1. SnSiO$_4$ (P222$_1$): HSE12 volume 18.4 Å³/atom
2. CaF2-type platinum dialuminide: LDA volume 16.8 Å³/atom; vs experiment: volume 17.20 Å³/atom (diffraction)